First-principles data

We ran DFT-r2SCAN on SrPdTe (space group I41md) and found that its frequency of the lowest Γ-point optical mode (negative values denote imaginary frequencies) is 44.75 cm-1.
When Cr3Si-type Nb3Si (-0.5% uniaxial strain along [110]) is calculated with DFT (LDA), the atomic volume is 16 Å^3/atom. When unstrained Nb3Si (Pm-3m) is measured, the volume is 18.79 Å³/atom (diffraction).